Computed values

According to r2SCAN+rVV10, GaCrMoTe4 (R3m) has a volume of 25 Å³/atom.
At the r2SCAN+U+rVV10 level, CrTiF8 (P-1) shows an energy of formation of -3.1 eV/atom.
At the r2SCAN+U level, sarcopside-type Ni3(PO4)2 (P2_1/c, no. 14) shows a volume of 11 Å³/atom. Experiment gives it a volume of 10.65 Å³/atom (diffraction).
According to hybrid DFT (HSE06), Sr4Ca4Ti3Ge5O24 (I4_1/a, no. 88) has a calculated band gap of 4.1 eV.
At the DFT (r2SCAN) level, Cs3Tl2Pb4 (Immm, no. 71) shows a net moment of 0.0 μB/atom.
According to DFT (r2SCAN), ScTi2C2N (I4/mmm, no. 139) has a volume of 11 Å³/atom.
At the r2SCAN+DMFT at 600 K with a fixed double counting level, Fe3Pd (Pm-3n, no. 223) (double counting: fixed, bands: r2scan, kelvin: 600) shows a magnetic ions' share of the states at the poorer edge of the gap by DMFT, taken as 0 if there is no gap or a wide band sets it of 0.00 % and a mean lasting moment of the Fe atoms by DMFT of 2.26 μB.
According to DFT (r2SCAN), B21C2 (C2/m) has a density of 2.48 g/cm³, an energy above competing phases of -3 meV/atom and a cohesive energy of 6.38 eV/atom.